Calculated properties

## rhombohedral ordered Bi$_{2}$S$_{0.5}$Se$_{1.5}$Te [R3m, rhombohedral]
MACE-MPA-0+D3(BJ) (machine-learned potential) results
elastic modulus C$_{44}$: 18.76 GPa
Hill-averaged Poisson ratio: 0.306

## hexagonal BeLiAs [P6$_{3}$mc, hexagonal]
PET-MAD-S 1.6 (machine-learned potential) results
elastic modulus C$_{44}$: 64.89 GPa
Hill-averaged Poisson ratio: 0.140
speed of sound (longitudinal, polycrystalline): 6.397 km/s
transverse elastic wave velocity in the polycrystal: 4.138 km/s
Θ$_{D}$ (elastic): 569.4 K

## hexagonal InRbPH [P6$_{3}$mc, hexagonal]
PET-OMAD-S+D3(BJ) (machine-learned potential) results
elastic modulus C$_{44}$: 26.47 GPa
Hill-averaged Poisson ratio: 0.241
speed of sound (longitudinal, polycrystalline): 3.912 km/s
transverse elastic wave velocity in the polycrystal: 2.284 km/s
Θ$_{D}$ (elastic): 265.3 K

## Zr2GaC [R3m]
PET-MAD-S 1.6 (machine-learned potential) results
elastic modulus C$_{44}$: 69.76 GPa
Hill-averaged Poisson ratio: 0.218
speed of sound (longitudinal, polycrystalline): 6.005 km/s
transverse elastic wave velocity in the polycrystal: 3.605 km/s
Θ$_{D}$ (elastic): 461.3 K

## tetragonal Hf$_{2}$SiP$_{3}$ [P-4m2, tetragonal]
MACE-MPA-0 (machine-learned potential) results
elastic modulus C$_{44}$: 72.66 GPa
Hill-averaged Poisson ratio: 0.258
speed of sound (longitudinal, polycrystalline): 5.687 km/s
transverse elastic wave velocity in the polycrystal: 3.247 km/s
Θ$_{D}$ (elastic): 421.7 K

## TaFe2Rh [I4/mmm]
MACE-MPA-0 (machine-learned potential) results
elastic modulus C$_{44}$: 105.0 GPa
Hill-averaged Poisson ratio: 0.348

## rhombohedral RuLaSr$_{2}$O$_{6}$ [R-3, rhombohedral]
PBE0 results
remark: not the ground state
elastic modulus C$_{44}$: 42.11 GPa
max. Γ phonon freq. (computed cell): 748.3 1/cm
largest on-site spin moment: 1.908 μ_B
Hill-averaged Poisson ratio: 0.342
speed of sound (longitudinal, polycrystalline): 5.767 km/s
transverse elastic wave velocity in the polycrystal: 2.828 km/s

## rhombohedral Cu2YBiO6 [R3]
PBEsol results
elastic modulus C$_{44}$: 53.85 GPa
largest on-site spin moment: 0.257 μ_B
Hill-averaged Poisson ratio: 0.334
speed of sound (longitudinal, polycrystalline): 5.040 km/s
transverse elastic wave velocity in the polycrystal: 2.516 km/s
Θ$_{D}$ (elastic): 377.1 K

## cubic RuMoTi$_{2}$ [Fm-3m, cubic]
r2SCAN results
elastic modulus C$_{44}$: 48.81 GPa
Hill-averaged Poisson ratio: 0.355
speed of sound (longitudinal, polycrystalline): 6.017 km/s
transverse elastic wave velocity in the polycrystal: 2.851 km/s
Θ$_{D}$ (elastic): 386.9 K

## V4GePN2 [P-6m2]
PET-OMat-S (machine-learned potential) results
elastic modulus C$_{44}$: 122.6 GPa
Hill-averaged Poisson ratio: 0.281
speed of sound (longitudinal, polycrystalline): 7.206 km/s
transverse elastic wave velocity in the polycrystal: 3.974 km/s
Θ$_{D}$ (elastic): 585.2 K

## rhombohedral NiSr$_{2}$Ge [R3m, rhombohedral]
SevenNet-0 (machine-learned potential) results
elastic modulus C$_{44}$: 2.42 GPa
Hill-averaged Poisson ratio: 0.295

## trigonal In$_{2}$Zn$_{2}$YLa [P-3m1, trigonal]
PET-OMAD-S (machine-learned potential) results
elastic modulus C$_{44}$: 38.41 GPa
Hill-averaged Poisson ratio: 0.251
speed of sound (longitudinal, polycrystalline): 4.008 km/s
transverse elastic wave velocity in the polycrystal: 2.311 km/s
Θ$_{D}$ (elastic): 267.1 K

## Cd5S2SeTe2 [R3m]
PBEsol results
elastic modulus C$_{44}$: 12.64 GPa
Hill-averaged Poisson ratio: 0.362
speed of sound (longitudinal, polycrystalline): 3.533 km/s
transverse elastic wave velocity in the polycrystal: 1.641 km/s
Θ$_{D}$ (elastic): 179.1 K

## rhombohedral Cu$_{3}$CdO$_{4}$ [R3m, rhombohedral]
PET-OMat-S (machine-learned potential) results
elastic modulus C$_{44}$: 9.08 GPa
Hill-averaged Poisson ratio: 0.435
speed of sound (longitudinal, polycrystalline): 4.811 km/s
transverse elastic wave velocity in the polycrystal: 1.635 km/s
Θ$_{D}$ (elastic): 237.0 K

## tetragonal AuNaK$_{2}$O [P4/mmm, tetragonal]
MACE-MPA-0 (machine-learned potential) results
elastic modulus C$_{44}$: 15.25 GPa
Hill-averaged Poisson ratio: 0.253
speed of sound (longitudinal, polycrystalline): 3.314 km/s
transverse elastic wave velocity in the polycrystal: 1.907 km/s
Θ$_{D}$ (elastic): 211.5 K

## CoPt5 [P4/mmm]
EAM (force field) results
elastic modulus C$_{44}$: 86.25 GPa
Hill-averaged Poisson ratio: 0.383
speed of sound (longitudinal, polycrystalline): 4.241 km/s
transverse elastic wave velocity in the polycrystal: 1.844 km/s
Θ$_{D}$ (elastic): 255.3 K

## VMnGa [I4mm]
MACE-MPA-0 (machine-learned potential) results
elastic modulus C$_{44}$: 96.12 GPa
Hill-averaged Poisson ratio: 0.260
speed of sound (longitudinal, polycrystalline): 5.855 km/s
transverse elastic wave velocity in the polycrystal: 3.334 km/s
Θ$_{D}$ (elastic): 469.6 K

## tetragonal Ga$_{2}$Sr$_{3}$O$_{6}$ [I4/mmm, tetragonal]
PET-MAD-S 1.6+D3(BJ) (machine-learned potential) results
elastic modulus C$_{44}$: 63.62 GPa
Hill-averaged Poisson ratio: 0.287

## trigonal In$_{2}$Ga$_{4}$PSb$_{5}$ [P3m1, trigonal]
PBEsol results
elastic modulus C$_{44}$: 23.31 GPa
Hill-averaged Poisson ratio: 0.278
Vickers hardness H$_{V}$ from an empirical formula: 3.884 GPa
speed of sound (longitudinal, polycrystalline): 3.914 km/s
transverse elastic wave velocity in the polycrystal: 2.170 km/s
Θ$_{D}$ (elastic): 234.0 K

## rhombohedral ordered Hg$_{0.2}$Cd$_{0.8}$S$_{0.2}$Te$_{0.8}$ [R3m, rhombohedral]
Stillinger-Weber (force field) results
elastic modulus C$_{44}$: 19.04 GPa
Hill-averaged Poisson ratio: 0.301
speed of sound (longitudinal, polycrystalline): 3.452 km/s
transverse elastic wave velocity in the polycrystal: 1.842 km/s
Θ$_{D}$ (elastic): 193.1 K

## BaOs2O6 [P-31m]
SevenNet-l3i5 (machine-learned potential) results
elastic modulus C$_{44}$: 27.40 GPa
Hill-averaged Poisson ratio: 0.344
speed of sound (longitudinal, polycrystalline): 4.088 km/s
transverse elastic wave velocity in the polycrystal: 1.993 km/s
Θ$_{D}$ (elastic): 266.9 K

## tetragonal Ru$_{4}$FeMnV$_{2}$ [I4/mmm, tetragonal]
PET-OMat-S (machine-learned potential) results
elastic modulus C$_{44}$: 129.1 GPa
Hill-averaged Poisson ratio: 0.309
speed of sound (longitudinal, polycrystalline): 6.050 km/s
transverse elastic wave velocity in the polycrystal: 3.181 km/s
Θ$_{D}$ (elastic): 446.1 K

## trigonal MoAl$_{2}$Sr$_{3}$O$_{9}$ [P-3m1, trigonal]
PET-MAD-S 1.6+D3(BJ) (machine-learned potential) results
elastic modulus C$_{44}$: 98.86 GPa
Hill-averaged Poisson ratio: 0.233
speed of sound (longitudinal, polycrystalline): 7.661 km/s
transverse elastic wave velocity in the polycrystal: 4.521 km/s
Θ$_{D}$ (elastic): 666.8 K

## PbSe [P63/mmc]
PBEsol results
elastic modulus C$_{44}$: 39.94 GPa
Hill-averaged Poisson ratio: 0.301
speed of sound (longitudinal, polycrystalline): 3.177 km/s
transverse elastic wave velocity in the polycrystal: 1.694 km/s
Θ$_{D}$ (elastic): 183.9 K
measured: PbSe (Fm-3m): Poisson's ratio = 0.291 (isotropic average of measured elastic constants), transverse speed of sound = 1750 m/s (300 K, ultrasonic pulse-echo); PbSe (NaCl type, Fm-3m): longitudinal speed of sound = 3220 m/s; PbSe (cubic, Fm-3m): Debye temperature = 138 K (single crystal)